Computed values

antiperovskite Ca$_3$PbO (No. 221) by DFT-PBEsol -> isotropic aggregate V$_P$ 4.838 km s⁻¹, transverse sound velocity v$_t$ of the polycrystalline aggregate 3.034 km s⁻¹, Debye temperature (elastic) 354.1 K
TaNb (Pm-3m) by MACE-MPA-0 (machine-learned potential) -> isotropic aggregate V$_P$ 4.016 km s⁻¹, transverse sound velocity v$_t$ of the polycrystalline aggregate 1.272 km s⁻¹, Debye temperature (elastic) 163.7 K [expt.: TaNb (alloy, Im-3m): Debye temperature = 239 K (calorimetric, T³ term of normal-state heat capacity)]
Au (Fm-3m), at 4.5 GPa by PET-OMAD-S (machine-learned potential) -> isotropic aggregate V$_P$ 3.311 km s⁻¹, transverse sound velocity v$_t$ of the polycrystalline aggregate 1.074 km s⁻¹, Debye temperature (elastic) 143.0 K [expt.: Au (Fm-3m) at ambient pressure: longitudinal speed of sound = 3240 m/s, or 3.24 km/s (293 K, hard drawn), transverse speed of sound = 1200 m/s (293 K, hard-drawn), Debye temperature = 165 K (low-temperature value)]
SnGe (F-43m) by DFT-PBEsol -> isotropic aggregate V$_P$ 4.108 km s⁻¹, transverse sound velocity v$_t$ of the polycrystalline aggregate 2.359 km s⁻¹, Debye temperature (elastic) 255.2 K
cubic Al (No. 225) by PET-OMAD-S (machine-learned potential) -> isotropic aggregate V$_P$ 6.884 km s⁻¹, transverse sound velocity v$_t$ of the polycrystalline aggregate 3.668 km s⁻¹, Debye temperature (elastic) 482.4 K [expt.: longitudinal speed of sound = 6300 m/s, or 6.3 km/s (293 K), transverse speed of sound = 3.04 km/s (approximate), Debye temperature = 395 K (fcc)]
Hf (Fm-3m) by PET-OMAD-S (machine-learned potential) -> isotropic aggregate V$_P$ 3.309 km s⁻¹, transverse sound velocity v$_t$ of the polycrystalline aggregate 1.479 km s⁻¹, Debye temperature (elastic) 178.3 K [expt.: Hf (hcp, P63/mmc): longitudinal speed of sound = 3671 m/s, or 3.671 km/s (293 K), transverse speed of sound = 2000 m/s; Hf (phase not stated): Debye temperature = 252 K (low-temperature limit, approximate)]
β-Li$_3$N, -3% axial strain in the [1$\bar{1}$00] direction by DFT-PBEsol -> isotropic aggregate V$_P$ 8.978 km s⁻¹, transverse sound velocity v$_t$ of the polycrystalline aggregate 5.391 km s⁻¹, Debye temperature (elastic) 877.7 K [expt.: unstrained Li3N (alpha, hexagonal, P6/mmm): Debye temperature = 670 K (single crystal, calorimetric, heat-pulse relaxation calorimetry)]
Pb (Fm-3m) by DFT-PBEsol -> isotropic aggregate V$_P$ 2.346 km s⁻¹, transverse sound velocity v$_t$ of the polycrystalline aggregate 1.030 km s⁻¹, Debye temperature (elastic) 111.3 K [expt.: longitudinal speed of sound = 1.96 km/s (298 K, rolled), transverse speed of sound = 0.7 km/s (isotropic), Debye temperature = 88 K (fcc, 298 K)]
tetragonal ordered AlAs$_{0.5}$Sb$_{0.5}$ (No. 115), under biaxial strain of +0.75% in the (001) plane by DFT-PBEsol -> isotropic aggregate V$_P$ 5.114 km s⁻¹, transverse sound velocity v$_t$ of the polycrystalline aggregate 2.896 km s⁻¹, Debye temperature (elastic) 323.3 K
half-Heusler HfNiSn by DFT-PBEsol -> isotropic aggregate V$_P$ 4.852 km s⁻¹, transverse sound velocity v$_t$ of the polycrystalline aggregate 2.801 km s⁻¹, Debye temperature (elastic) 351.3 K
cubic NaZn$_3$ (No. 221) by DFT-PBEsol -> isotropic aggregate V$_P$ 3.578 km s⁻¹, transverse sound velocity v$_t$ of the polycrystalline aggregate 1.833 km s⁻¹, Debye temperature (elastic) 238.0 K
B3 ZnO, pressurized to 6 GPa by PET-OMAD-S (machine-learned potential) -> isotropic aggregate V$_P$ 5.981 km s⁻¹, transverse sound velocity v$_t$ of the polycrystalline aggregate 2.357 km s⁻¹, Debye temperature (elastic) 353.8 K [expt.: ZnO (P63mc) at ambient pressure: transverse speed of sound = 2.84 km/s (293 K); ZnO (wurtzite, P63mc) at ambient pressure: Debye temperature = 416 K (extrapolated to 0 K); ZnO (zincite, P63mc) at ambient pressure: longitudinal speed of sound = 6.4 km/s]
GaB3As4 (P-43m) by DFT-PBEsol -> isotropic aggregate V$_P$ 6.648 km s⁻¹, transverse sound velocity v$_t$ of the polycrystalline aggregate 4.107 km s⁻¹, Debye temperature (elastic) 538.4 K
cubic ordered AlSb$_{0.75}$P$_{0.25}$ (No. 215) by DFT-PBEsol -> isotropic aggregate V$_P$ 5.136 km s⁻¹, transverse sound velocity v$_t$ of the polycrystalline aggregate 2.862 km s⁻¹, Debye temperature (elastic) 316.8 K
TiCu2Al (Fm-3m), at 8 GPa by PET-OMAD-S (machine-learned potential) -> isotropic aggregate V$_P$ 6.087 km s⁻¹, transverse sound velocity v$_t$ of the polycrystalline aggregate 2.997 km s⁻¹, Debye temperature (elastic) 431.5 K
rock-salt ScN by CHGNet 0.3.0 (machine-learned potential) -> isotropic aggregate V$_P$ 7.845 km s⁻¹, transverse sound velocity v$_t$ of the polycrystalline aggregate 3.974 km s⁻¹, Debye temperature (elastic) 586.5 K [expt.: Debye temperature = 721 K]
L12 TiIr3 (Pm-3m) by PET-OMAD-S (machine-learned potential) -> isotropic aggregate V$_P$ 5.404 km s⁻¹, transverse sound velocity v$_t$ of the polycrystalline aggregate 3.145 km s⁻¹, Debye temperature (elastic) 430.4 K
alpha-CsCl by DFT-PBEsol -> isotropic aggregate V$_P$ 2.814 km s⁻¹, transverse sound velocity v$_t$ of the polycrystalline aggregate 1.613 km s⁻¹, Debye temperature (elastic) 165.5 K [expt.: longitudinal speed of sound = 2.809 km/s (CsCl type, 298 K, Hill average from single-crystal constants, ultrasonic pulse), transverse speed of sound = 1.594 km/s (CsCl type, 286 K, Hill average from single-crystal constants, ultrasonic pulse), Debye temperature = 168 K (CsCl structure, from elastic constants, near 0 K)]
Heusler LuPd$_2$In by PET-OMAD-S (machine-learned potential) -> isotropic aggregate V$_P$ 3.693 km s⁻¹, transverse sound velocity v$_t$ of the polycrystalline aggregate 1.655 km s⁻¹, Debye temperature (elastic) 211.5 K
cubic ScCuSn (No. 216) by PET-OMAD-S (machine-learned potential) -> isotropic aggregate V$_P$ 4.865 km s⁻¹, transverse sound velocity v$_t$ of the polycrystalline aggregate 2.873 km s⁻¹, Debye temperature (elastic) 352.9 K
cubic CaB$_6$ (No. 221) by DFT-PBE -> isotropic aggregate V$_P$ 10.38 km s⁻¹, transverse sound velocity v$_t$ of the polycrystalline aggregate 5.900 km s⁻¹, Debye temperature (elastic) 900.6 K [expt.: Debye temperature = 700 K (diffraction, x-ray)]
cubic RuTi (No. 221), keeping the RuAl lattice by PET-MAD-S 1.6 (machine-learned potential) -> isotropic aggregate V$_P$ 6.804 km s⁻¹, transverse sound velocity v$_t$ of the polycrystalline aggregate 3.756 km s⁻¹, Debye temperature (elastic) 526.8 K
cubic ordered Hf$_{0.25}$Ti$_{0.75}$C (No. 221) by DFT-PBEsol -> isotropic aggregate V$_P$ 8.385 km s⁻¹, transverse sound velocity v$_t$ of the polycrystalline aggregate 5.100 km s⁻¹, Debye temperature (elastic) 764.7 K
orthorhombic GaAlPSb (No. 25) by TPSS -> isotropic aggregate V$_P$ 5.177 km s⁻¹, transverse sound velocity v$_t$ of the polycrystalline aggregate 2.980 km s⁻¹, Debye temperature (elastic) 337.6 K